Computed values

WC predicts that rock-salt PbTe has a formation energy from the elements of -0.37 eV per atom. Experimentally, PbTe (Fm-3m) has a formation enthalpy of -73.2 kJ/mol (B1, 298 K).

PBEsol predicts that GaP (P63/mmc) has a mean atomic volume of 16.6 Å³/atom. Experimentally, GaP (F-43m) has a volume of 20.24 Å³/atom (diffraction).

PBE gives ordered Hf0.25Ti0.75N (Pm-3m) a density of states within about 0.2 eV of the Fermi energy of 0.447 states/eV per atom.

HSE06 predicts that scheelite-type LuO4V has a calculated lowest direct bandgap of 4.125 eV. Experiment gives LuO4V (I41/amd) a band gap of 3.79 eV (normal-incidence reflectance maximum).

PBE predicts that Mn2NiO6Sn (R3) (+1.5% biaxial strain in the (0001) plane) has a magnetic moment of 0.60 Bohr magnetons per atom.

PBEsol gives IrPtW2 (Pmm2) (-2.25% biaxial strain in the (100) plane, other dimensions held) a density of states within about 0.2 eV of the Fermi energy of 0.459 states/eV per atom, an average vF of 5.445 10⁵ m/s, a strain-induced change in total energy of 42.95 meV/atom and a half-trace of the in-plane stress tensor (compression negative) of -21.68 GPa.

rigid-ion Morse (force field) gives Ba3ZrSn2O9 (Cmmm) a lowest Γ-point phonon frequency excluding acoustic modes (imaginary reported as negative) of 95.34 cm⁻¹.

PET-MAD-S 1.6 (machine-learned potential) gives CdLi2Pd (Fm-3m) a mean atomic volume of 14.9 Å³/atom.

LDA predicts that BiCa2O6Ti (Fm-3m) has a formation energy from the elements of -2.60 eV per atom.

PBEsol gives zinc-blende CSi (at 2 GPa) a mean atomic volume of 10.4 Å³/atom. Measurements on CSi (F-43m) at ambient pressure find a volume of 10.35 Å³/atom (diffraction).

PBE predicts that Hf2O9SnSr3 (P4/mmm) has a me* of 0.42 m_e.

LDA gives Ir3O8Rh (Cmmm) a distance from oxygen to the furthest atom in its first coordination sphere of 1.982 Å.

PBEsol gives HfTaNb2N4 (P3m1) a formation energy from the elements of -1.42 eV per atom.

vdW-DF-cx predicts that C15 HfW2 (Fd-3m) (+3% uniaxial strain along [111]) has a density of states within about 0.2 eV of the Fermi energy of 0.434 states/eV per atom.

LDA predicts that C3Si2Zr5 (R-3m) has a Voigt–Reuss–Hill shear modulus of 120.5 GPa, a Young's modulus (Voigt–Reuss–Hill average) of 295.1 GPa, an elastic tensor component C11 of 323.4 GPa, an elastic tensor component C12 of 92.99 GPa, an elastic tensor component C13 of 115.4 GPa and an elastic tensor component C33 of 312.3 GPa.

LAK predicts that LiAuI4 (P21/c) (+1.5% biaxial strain in the (001) plane) has a hole conductivity effective mass (directional harmonic mean) of 0.891 m_e.

PBE gives Au4S4Zr (I-42m) (on the lattice of Au4TiS4) an average nearest-neighbor distance of 2.507 Å and an average nearest-neighbor distance at the 4-coordinate Zr site of 2.489 Å.

PBEsol gives α-AlF3 (R-3c) (+1% biaxial strain in the (0001) plane) a static dielectric constant of 4.8. In experiments on unstrained AlF3 (R-3c), the static permittivity is 6.

PBEsol predicts that MoNb2Ru3Si3 (Amm2) has a formation energy from the elements of -0.60 eV per atom.

PBEsol gives BBe2F2O3Rb (R32) (-1.2% biaxial strain in the (0001) plane) a calculated lowest direct bandgap of 6.024 eV. Experimentally, unstrained BBe2F2O3Rb (R32) has an optical gap of 7.75 eV (UV absorption edge).

PET-OMAD-S (machine-learned potential) predicts that Cd4Mg2Se7Zn (R3m) has a formation energy from the elements of -0.75 eV per atom.

r²SCAN gives SbSn (P6/mmm) (at 3 GPa) a density of states within about 0.2 eV of the Fermi energy of 0.470 states/eV per atom and an average vF of 14.37 10⁵ m/s.

PBE predicts that Al2BN5Sc2 (R3m) has a calculated bandgap of 2.16 eV.

PET-OMat-S (machine-learned potential) predicts that Ge5PbSi4 (Cm) (remark: without LO-TO splitting) has a highest phonon wavenumber at q = 0 (without LO–TO splitting) of 445 cm⁻¹.